Computed values

FePt4Ni2Pd (space group Pm) by EAM (force field) → volume 13.3 Å³/atom
BaCa2Al2Ga2 (space group R-3m) by DFT (r2SCAN) → volume 27.3 Å³/atom
neptunium trihydride (NpH3) (space group P-3m1) by DFT (r2SCAN) → volume 9.9 Å³/atom
alpha-Bi2O3 (space group P21/c) by DFT-PBEsol → volume 16.2 Å³/atom; vs experiment: volume 16.51 Å³/atom (diffraction)